DFT results

Se4TiZr [No. 12] / r2SCAN / atomic volume: 25.3 Å³/atom [measured: Se4TiZr (P2/m): volume 23.13 Å³/atom (diffraction)]
CuInTe2 [No. 31], -3% biaxial strain in the (001) plane / PET-OMAD-S (machine-learned potential) / atomic volume: 29.1 Å³/atom [measured: unstrained CuInTe2 (I-42d): volume 29.33 Å³/atom (diffraction)]